We ran HSE on B21N5O24 (P312) and found that its average volume per atom is 25.9 Å3/atom.

We ran r²SCAN on Al4B12TiV (P6mm) and found that its average volume per atom is 8.3 Å3/atom.

We ran r²SCAN on AlN4Ti3 (Pm-3m) and found that its average volume per atom is 9.3 Å3/atom.

When Cd2Cs2Hg15 (R-3m) is calculated with r²SCAN, the average volume per atom is 29.7 Å3/atom.

When AgGeScSe3 (R3m) is calculated with r²SCAN, the average volume per atom is 23.9 Å3/atom.

When AgBiCa (P63mc) is calculated with r2SCAN+rVV10, the average volume per atom is 26.1 Å3/atom.

We ran optB86b-vdW on C2Y3 (P-3m1) and found that its average volume per atom is 20.5 Å3/atom.

We ran r²SCAN on AuCu3-type lanthanum tristannide and found that its average volume per atom is 27.7 Å3/atom. When LaSn3 (Pm-3m) is measured, the volume is 27.34 Å³/atom (diffraction).